Calculated properties

Crystal	Space group	System	measured	Method	Mean atomic volume [Å3/atom]
V2Si	I4/mmm	-	-	r²SCAN-L	13.0
Ge4SSe2Te	P2/m	at p = 4.5 GPa	-	vdW-DF3-opt1	21.0
Si3Ti2Zr3	Cmcm	-	-	DFT (PBEsol)	17.5
BaMgZnGa2	F222	-	-	r2SCAN meta-GGA	23.7
Hf2O8SiZr	P-42m	-	-	MACE-MPA-0 (machine-learned potential)	10.7
AsGaInP	Cm	+3% axial strain in the [001] direction	-	DFT (PBEsol)	24.4
wolframite-type GaO4Ta	P2/c	(001)-plane biaxial strain: +1%	-	r2SCAN meta-GGA	10.7
Au5GaP	P4/mmm	-	-	AM05	17.5
Nd2Ir3RhGe4	P-4m2	at 5 GPa	-	DFT (PBEsol)	17.5
CoNiRu4Ta2	P4/mmm	-3% axial strain in the [001] direction	-	r2SCAN meta-GGA	13.6
BaCaMn4As4	Pm	-	-	DFT (PBEsol)	18.9
IrLaO6Sb	P-31m	-	-	r2SCAN meta-GGA	14.1
CuGaAs2Se6	P-31c	-	-	rev-vdW-DF2	23.6
Ag5PO4F2	Amm2	-3% uniaxial strain along [100]	-	SevenNet-l3i5+D3(BJ) (machine-learned potential)	13.9
AsBGaP	R3m	(0001)-plane biaxial strain: +2.4%	-	DFT (PBEsol)	17.4
La2Mg2PSb2	I4/mmm	-	-	HSE06 hybrid DFT	27.7
MgPb4Se4Te	R3m	-	-	GFN1-xTB (tight binding)	25.4
Mn6Si	R-3m	-	-	DFT (PBEsol)	10.7
CuCN2	R-3m	-4.5% uniaxial strain along [0001]	unstrained CuCN2 (Cmcm): volume = 10.86 Å³/atom (diffraction)	MACE-MPA-0 (machine-learned potential)	10.1
AgCuHgSnTe4	I-4	-3% axial strain in the [100] direction	-	SevenNet-0 (machine-learned potential)	32.9
InBP2	P3m1	-1.5% biaxial strain in the (0001) plane	-	r2SCAN meta-GGA	17.7
Pb4Se3SnTe2	I4mm	(001)-plane biaxial strain: +1%	-	r2SCAN meta-GGA	32.0
BaRh3Zn2	P6/mmm	(0001)-plane biaxial strain: -1.2%	-	r²SCAN+SOC	17.8
CN4Nb5	R-3m	at p = 10 GPa	-	DFT (PBEsol)	10.3